trigonal AlGa3Te2SeS (space group P3m1) by PET-OMAD-S+D3(BJ) (machine-learned potential) → bulk modulus 36 GPa
2H-silicon carbide(10-10) surface, 5.3 Å film with H-terminated surfaces by DFT (PBE) → CBM depth below vacuum 1.66 eV
monoclinic ordered HfS1.25Se0.75 (space group Cm), 2D sheet, 2L by r²SCAN+D3(BJ) → ionization potential (IP) 6.24 eV
B3 zinc oxide(110) surface, 9.8 Å slab by PBE0@PBE → CBM depth below vacuum 4.48 eV; vs experimental value: ZnO (P63mc): electron affinity = 4.35 eV (approximate)
Mg3Zn2O5 (space group C2/m) by DFT (PBEsol) (remark: doubtful) → directionally averaged hole effective mass (harmonic mean) 1.475 m_e
HfTiO4 (space group P2/c) by DFT (r2SCAN) (remark: doubtful: it includes the strain energy of another functional's geometry) → formation energy -3.61 eV atom⁻¹; vs experimental value: HfTiO4 (orthorhombic alpha-PbO2 type, disordered, Pbcn): formation enthalpy = -2034 kJ/mol (powder, 298 K, oxide-melt solution calorimetry with tabulated oxide enthalpies)
tetragonal GaBP2 (space group P-4m2), gallium-site magnesium, sublattice concentration 1/8 by DFT (PBE) → a 3.485 angstrom, cell parameter along the c axis 5.268 angstrom, average bond length at the dopant site (4 nearest neighbors) 2.403 angstrom, relative change in volume per atom 0.578 %
orthorhombic K2AgVS4 (space group Fddd) by MS2 → directionally averaged hole effective mass (harmonic mean) 1.259 m_e
GeSi4C (space group P3m1), (11-20) surface, 7.2 Å film by DFT (r2SCAN) → workfunction 4.88 eV
monoclinic AgPtAu (space group C2/c) by LAK (remark: doubtful: it includes the strain energy of another functional's geometry) → excess enthalpy over a mechanical mixture of C2/c Ag2Au and C2/c Pt2Au -27.71 meV/atom
monoclinic ordered GaTe0.25Se0.75 (space group Cm), 2D sheet, number of layers: 1 by PBE0@PBE → calculated minimum vertical band gap 3.133 eV
HfZrTi3N5 (space group Imm2) by PET-MAD-S 1.6 (machine-learned potential) → bulk modulus 235 GPa
trigonal RuCoNi (space group P3m1) by DFT (PBE) → formation energy 0.16 eV atom⁻¹
tetragonal CaMnSi(100) surface (space group P4/nmm), 9.7 Å slab by DFT (PBEsol) → magnetic moment 0.67 μ_B/atom
orthorhombic PbSi3C4 (space group Pmm2), neutral carbon vacancy defect (next to 2 Si), 32-atom simulation cell, with respect to the elemental phases by PET-OMat-S+D3(BJ) (machine-learned potential) → energy of formation 0.28 eV
tantalum hemicarbide, film, in (10-10) orientation,, about 8 Å thick, with vanadium in place of the outermost tantalum by DFT (r2SCAN) (remark: doubtful: differences from other cells or methods may come from unequal k-meshes, smearings or other settings) → largest local magnetic moment (spin contribution) 1.294 Bohr magnetons
monoclinic cadmium chloride (space group C2/m), cadmium-site indium, sublattice concentration 1/12 by PBE+D3(BJ) → total magnetic moment per cell 1 Bohr magnetons, largest local magnetic moment (spin contribution) 0.387 Bohr magnetons
VSnS4 (space group P2/m) by DFT-LDA → magnetic moment 0.09 μ_B/atom
orthorhombic Hf3ZrCN3 (space group Pmm2), neutral boron at an interstitial site, 32-atom simulation cell, with respect to the elemental phases by DFT (PBE) (remark: doubtful: it includes the strain energy of another functional's geometry) → energy of formation 3.95 eV
Si2GeSn (space group R3m) by DFT (PBE) → V/N 24.8 A^3/atom
trigonal Mg2ZnO3(11-20) surface (space group P-3m1), 6.0 Å slab by hybrid DFT (HSE06) → CBM depth below vacuum 2.80 eV
SnSi3Ge4 (space group P3m1), Ga substituting for Sn, 1 in 4 by GFN1-xTB (tight binding) → density of states within about 0.4 eV of the Fermi energy 0.130 states/eV per atom
rhombohedral TiAl3O6 (space group R3), neutral aluminum vacancy defect (site 3 of 3), supercell of 40 atoms by r²SCAN+D3(BJ) (remark: doubtful) → density of states within about 0.4 eV of the Fermi energy 0.132 states/eV per atom, DOS spin polarization near EF 90.14 %
cubic Mn2RuGe (space group F-43m) by vdW-DF (remark: doubtful: the average over energy may be far from the value at the Fermi level itself, and can even change the other way) → DOS spin polarization near EF 79.42 %